Compound  Symmetry  System  Functional  Volume [Å³/atom]  experiment
NiCu2  I4/mmm  -2.4% uniaxial strain along [110]  r²SCAN  11.0  -
rhombohedral HgCd₄SeTe₄  R3m  -  r²SCAN  34.0  -
orthorhombic Ir₃Nb₂  Immm  -  r²SCAN  15.6  -
rhombohedral YBaB₂O₆  R3̄  -  HSE  14.4  -
tetragonal FeTi₄  I4/m  at 3 GPa  r2SCAN-L  15.0  -
Ca6Cu2AuBi3  Immm  -  r²SCAN  26.8  -
Ca6AgAuIn4  I4/mmm  -  GGA-PBEsol  26.0  -
monoclinic SiSH₂  Cm  -  rev-vdW-DF2  18.0  -
SrCO3  Imm2  -  HSE  13.9  SrCO3 (Pnma): volume 12.95 Å³/atom (diffraction)
ilmenite-type ZnTiO3  R-3  +2.4% biaxial strain in the (0001) plane  SG4  10.6  -
orthorhombic Al₄Ni₂TaTi  Pmm2  -3% uniaxial deformation along [001]  r²SCAN  14.2  -
tetragonal B₂AsP  P4̄m2  1:1 superlattice  r2SCAN+D3(BJ)-ATM  12.5  -
hexagonal LaSbAs  P6̄m2  -  r2SCAN+D3(BJ)  27.2  -
BaSb  P-6m2  -  SG4  41.3  -
tetragonal AgCuMg₆  I4/mmm  -  GGA-PBEsol  19.3  -
Ti3Te4  R-3m  -  r2SCAN+rVV10  26.3  -